Simulation summary

compound  symmetry  method  atomic volume [Å³/atom]  measured
BiZnO2F  P4mm, tetragonal  r²SCAN+rVV10  14.1  -
Ba2GdMoO6  C2/m, monoclinic  r²SCAN+U  15.2  -
Ba3FeSbO7  I4mm, tetragonal  r²SCAN+U  15.1  -
Ba2HfSe4  I4/mmm, tetragonal  r²SCAN+rVV10  30.8  -
Ba2PdZrO6  Fm-3m  r²SCAN  13.7  -
SrMnF5  C2/c  r²SCAN+U  16.1  -
SrAg2GeS4  I222, orthorhombic  r²SCAN  22.6  -
Ba3AgUS6  R-3c, rhombohedral  r²SCAN+rVV10  27.2  -
Ag3Ni2O4  P63/mmc  r²SCAN+U  11.7  volume = 11.72 Å³/atom (diffraction)
Hf4BN3  Pm-3m, cubic  r²SCAN  12.1  -
NiO2  R-3m, rhombohedral  r²SCAN+U+rVV10  9.7  -
monoclinic LiYO2  -  r²SCAN  13.0  volume = 12.87 Å³/atom (diffraction)
Bi4GeS7  Cm, monoclinic  r²SCAN+rVV10  24.7  -
Mg2Ti3O8  C2/m, monoclinic  r²SCAN  10.8  -
La4TiO4Se4  C2/m, monoclinic  r²SCAN  22.1  -
SrCr4Se8  R-3m, rhombohedral  r²SCAN+rVV10  24.7  -
spinel MgGa2O4  -  r²SCAN  10.4  -
Sc2HfN2  R-3m, rhombohedral  r²SCAN  14.2  -
Li2SnF6  P42/mnm, tetragonal  r²SCAN  11.2  -
Sr2TiMoO6  C2/m, monoclinic  r²SCAN+U  12.4  -
N2O3  P212121  r²SCAN+rVV10  13.2  volume = 14.18 Å³/atom (diffraction)
Na2S2O3  P21/c, monoclinic  r²SCAN  15.5  volume = 16.00 Å³/atom (diffraction)
laffittite (AgHgAsS3)  -  r²SCAN  22.7  volume = 21.86 Å³/atom (diffraction)
PrRu2P2  I4/mmm, tetragonal  r²SCAN  17.3  -
ZrMoO4  I41/amd, tetragonal  r²SCAN+U  10.5  -
SnMoO2  P2/c, monoclinic  r²SCAN+U+rVV10  15.0  -
U2O2Te  I4/mmm, tetragonal  r²SCAN  20.5  -
FeVSbO6  P42nm  r²SCAN+U  10.6  -
Ag2ZrTeO6  R-3, rhombohedral  r²SCAN  12.3  -
Zr5Te6  P-3m1, trigonal  r²SCAN+rVV10  25.8  -
MoO3  Pnma, orthorhombic  r²SCAN  13.8  volume = 12.69 Å³/atom (diffraction)
YGaS3  Ama2  r²SCAN+rVV10  25.3  -